DFT results

| Compound | Space group | System | Functional | Remark | Cell volume per atom [Å^3/atom] | experimental value |
|---|---|---|---|---|---|---|
| AuNi3 | Pm-3m | - | EAM (force field) | - | 12.4 | - |
| BaB6 | Pm-3m | -1.2% (110) biaxial strain | PBE+D3(BJ) | - | 10.8 | unstrained BaB6 (Pm-3m): volume = 11.11 Å³/atom (diffraction) |
| ordered Hf0.5Ti0.5Mo | P2/m | under 1.5 GPa | GGA-PBE | - | 17.1 | - |
| NbTaCN | R3m | - | GGA-PBE | - | 11.0 | - |
| CsCl-type CsBr | - | - | PET-MAD-S 1.6 (machine-learned potential) | - | 40.4 | - |
| OsNbLi2O6 | R3 | - | SevenNet-0 (machine-learned potential) | - | 10.7 | - |
| NbFeSe4 | P2/m | under 2 GPa | rev-vdW-DF2 | - | 19.4 | - |
| B2 AlPd | - | - | GGA-PBE | - | 14.6 | - |
| GaInO3 | R3c | - | MACE-MPA-0 (machine-learned potential) | - | 11.4 | GaInO3 (P63/mmc): volume = 11.42 Å³/atom (diffraction) |
| Pb2HfSnO6 | I4/m | - | SevenNet-l3i5 (machine-learned potential) | - | 14.1 | - |
| wurtzite CuI | - | - | GFN1-xTB (tight binding) | - | 29.7 | volume = 28.51 Å³/atom (diffraction) |
| TiTaO4 | Cmmm | - | GGA-PBEsol | - | 11.1 | - |
| HfWV2O8 | Pmmm | - | MACE-MPA-0 (machine-learned potential) | - | 11.7 | - |
| CdHg3Se2Te2 | Pm | -3.6% biaxial strain in the (001) plane | MACE-MPA-0 (machine-learned potential) | - | 32.3 | - |
| VCrSr2O6 | P4/mmm | P4/mmm ordered phase, 33% dissimilar pairs | PET-OMat-S (machine-learned potential) | - | 11.9 | - |
| TaWS2Se2 | P3m1 | +0.75% biaxial strain in the (0001) plane | r2SCAN+rVV10 | - | 20.4 | - |
| cubic perovskite SnPbO3 | - | - | LDA | doubtful | 13.2 | SnPbO3 (Fd-3m): volume = 15.39 Å³/atom (diffraction) |
| vacancy-ordered double perovskite PbCs2Cl6 | Fm-3m | uniaxially strained by +0.75% along [111] | RPBE | - | 36.5 | unstrained PbCs2Cl6 (Fm-3m): volume = 31.39 Å³/atom (diffraction) |
| AlVO4 | Cmmm | - | MACE-MPA-0+D3(BJ) (machine-learned potential) | - | 9.5 | - |
| WZ AlAs | - | - | revPBE | - | 24.0 | AlAs (F-43m): volume = 22.67 Å³/atom (diffraction) |
| AlW3C2 | P63/mmc | - | PET-OMAD-S (machine-learned potential) | - | 12.2 | - |
| ZrTi2Si2Ge | Cmmm | - | GGA-PBE | - | 16.4 | - |
| ordered Ta1.5Nb0.5O5 | Pm | +1.5% (100) biaxial strain | GGA-PBEsol | - | 14.1 | - |
| MoNiP2 | P63/mmc | uniaxially strained by -1.2% along [0001] | GGA-PBE | - | 13.5 | - |